* tetragonal ZnMnO₂ [I4̄2d, no. 122]: r2SCAN+U bulk modulus K 134 GPa
* tetragonal AgMn₂AlTe₄ [I4̄2m, no. 121]: r2SCAN+rVV10 bulk modulus K 46 GPa
* CsCuTeS3 [P213]: r2SCAN+rVV10 bulk modulus K 6 GPa
* Ca3Ni4B4N3 [I4/mmm]: r²SCAN bulk modulus K 152 GPa
* Nb5MoBiSb [Pmm2]: r²SCAN bulk modulus K 183 GPa
* cubic Zr₂MoAl [Fm3̄m, no. 225]: r²SCAN bulk modulus K 138 GPa
* FeRhAl2 [P4/mmm]: r²SCAN bulk modulus K 164 GPa
* hexagonal CsVF₃ [P6₃mc, no. 186]: r2SCAN+U bulk modulus K 50 GPa
* CrVO4-type TiPO₄: r2SCAN+U bulk modulus K 106 GPa; vs experiment: bulk modulus = 72 GPa (single crystal, room-temperature X-ray diffraction under pressure)
* monoclinic Mg₂NiTi₅N₈ [C2/m, no. 12]: r²SCAN bulk modulus K 226 GPa
* rhombohedral BaY₂MnHPO₂F₂ [R3m, no. 160]: r²SCAN bulk modulus K 83 GPa
* BaSiO3 [P212121]: r²SCAN bulk modulus K 61 GPa
* trigonal FeMo₄S₈ [P3m1, no. 156]: GGA-PBEsol bulk modulus K 48 GPa
* rhombohedral MnCuP [R3̄m, no. 166]: r²SCAN bulk modulus K 94 GPa
* trigonal PO [P3̄m1, no. 164]: r2SCAN+rVV10 bulk modulus K 22 GPa
* Fe5Pd [P-3m1]: r²SCAN bulk modulus K 178 GPa
* monoclinic Tl₃HSe₂O₈ [C2/m, no. 12]: r²SCAN bulk modulus K 30 GPa
* hexagonal NaCaAs [P6̄2m, no. 189]: r²SCAN bulk modulus K 42 GPa
* monoclinic FeRh₃Bi₈ [Cm, no. 8]: r2SCAN+rVV10 bulk modulus K 86 GPa
* orthorhombic CoFeSc₂GaO₇ [Pmma, no. 51]: r2SCAN+U bulk modulus K 186 GPa
* orthorhombic (ClOF₃)(ClF₃) [P2₁2₁2₁, no. 19]: r2SCAN+rVV10 bulk modulus K 12 GPa
* MnFe2CoB4 [Pm]: r²SCAN bulk modulus K 215 GPa
* monoclinic B₈O₃S₆ [C2, no. 5], spin-unpolarized: r2SCAN+rVV10 bulk modulus K 44 GPa
* CdMnGeO4 [Pnma]: r2SCAN+U+rVV10 bulk modulus K 131 GPa
* hexagonal Fe₃As [P6₃/mmc, no. 194]: r²SCAN bulk modulus K 143 GPa
* tetragonal Ta₄N₅ [I4/m, no. 87]: r²SCAN bulk modulus K 313 GPa
* monoclinic In₃Te₄I [C2, no. 5]: r2SCAN+rVV10 bulk modulus K 20 GPa
* cubic Li₂PtH₆ [Fm3̄m, no. 225]: r²SCAN bulk modulus K 33 GPa
* tetragonal Sc₂V₂SnGe [I4mm, no. 107]: GGA-PBEsol bulk modulus K 111 GPa
* tetragonal LiAl(SeO₄)₂ [P4̄, no. 81]: r²SCAN bulk modulus K 15 GPa
* BaV6O16 [P-1]: r2SCAN+U bulk modulus K 43 GPa
* tetragonal HfMoCo₄Zn₂ [P4/mmm, no. 123]: r²SCAN bulk modulus K 172 GPa